{"compound": "Mn4OF6", "space_group": "P42/nmc", "method": "r2SCAN+U", "magnetic moment per atom [μB per atom]": 0.00}
{"compound": "F12Gd2Li3Tl3", "space_group": "P1", "method": "r2SCAN+rVV10", "remark": "the magnetic order is undecided", "highest magnetic moment on any atom [μ_B]": 6.82, "magnetic polarization J [T]": 0.53, "energy by which FM order is favored over the best competing order [meV per magnetic atom]": 0.0}
{"compound": "AuF5Li2", "space_group": "I4/mcm", "method": "r²SCAN", "calculated lowest direct bandgap [eV]": 2.16}
{"compound": "alpha-AlLiO2", "space_group": "R-3m", "method": "diffusion Monte Carlo on cohesion (with LDA's fixed nodes, against r2SCAN)", "DMC correction to E_coh [eV/atom]": 0.01}
{"compound": "BaRhSn", "space_group": "P6_3/mmc", "method": "r²SCAN", "ΔH_f [eV/atom]": -0.55}
{"compound": "FeMn4Pt5", "space_group": "P4/m", "method": "r²SCAN", "highest magnetic moment on any atom [μ_B]": 4.01, "magnetic polarization J [T]": 0.00, "modulus of the electron spin polarization P(E_F) [%]": 0.0, "energy by which FM order is favored over the best competing order [meV per magnetic atom]": -148}
{"compound": "Si3Y3Zr2", "space_group": "P6_3/mcm", "method": "GGA-PBE", "rigidity modulus [GPa]": 58, "modulus of elasticity [GPa]": 143}
{"compound": "YAgSe2", "space_group": "P212121", "method": "r²SCAN", "ΔH_f [eV/atom]": -1.43}
{"compound": "B1 SbSc", "method": "the RPA on formation and cohesion (on PBEsol's orbitals)", "formation energy in the random phase approximation [eV/atom]": -1.05, "cohesive energy E_coh from ACFDT-RPA [eV/atom]": 4.21, "measured": "formation enthalpy = -224 kJ/mol (298 K, direct synthesis calorimetry), cohesive energy = 774 kJ/mol (heats of formation)"}
{"compound": "AlRbSb2", "space_group": "Pna2_1", "method": "HSE06", "calculated lowest direct bandgap [eV]": 1.76}
{"compound": "Na4LiAu3O4", "space_group": "Pmn21", "method": "r²SCAN", "calculated band gap [eV]": 2.03}
{"compound": "CoLiO4Sb", "space_group": "P4_122", "method": "r2SCAN+U", "magnetic moment per atom [μB per atom]": 0.00}